Simulation summary

Compound & Symmetry & System & Functional & Remark & Result & experimental value \\
\hline
SnSiO$_{4}$ & R$\bar{3}$m & - & SevenNet-0 (machine-learned potential) & without LO-TO splitting & maximum zone-center phonon frequency (no LO-TO splitting) 1159 1/cm & - \\
GaScO$_{3}$ & R3c & - & GGA-PBE & - & crystallographic density D$_{x}$ 4.933 g/cc; mean distance to the closest neighbouring atom 1.975 Å; a-axis lattice constant 5.218 Å; cell length c 13.94 Å; average Sc-site bond length (6 nearest neighbors) 2.128 Å & - \\
Fe$_{3}$Ni$_{2}$ & P4/mmm & biaxially strained by -2% in the (001) plane & EAM (force field) & doubtful: it relaxed to a cell whose proportions differ from the given one's by over 8% & V/N 10.5 Å3/atom & - \\
La$_{2}$CoTiO$_{6}$ & Fm$\bar{3}$m & - & HSE & not the ground state & max. atomic spin moment m$_{s}$ 2.644 μ_B & La2CoTiO6 (P21/c): ordered moment = 2.88 μB (for Co, 1.5 K, neutron powder diffraction) \\
Ge$_{3}$S$_{2}$Se & I4/mmm & - & GGA-PBEsol & - & crystallographic density D$_{x}$ 5.025 g/cc; mean distance to the closest neighbouring atom 2.653 Å; a-axis lattice constant 3.834 Å; cell length c 16.23 Å; average Ge-site bond length (6 nearest neighbors) 2.709 Å & - \\
delafossite YCuO$_{2}$ & R$\bar{3}$m & +0.5% uniaxial strain parallel to [0001] & GGA-PBEsol & - & V/N 15.1 Å3/atom & - \\
InCuSe & Pma2 & - & SevenNet-l3i5 (machine-learned potential) & doubtful: it includes the strain energy of another functional's geometry & formation energy -0.08 eV per atom & - \\
Ca$_{2}$FeMoBi$_{4}$ & P$\bar{4}$m2 & under 4.5 GPa & GGA-PBE & - & relative change in volume ΔV/V$_{0}$ -7.767 % & - \\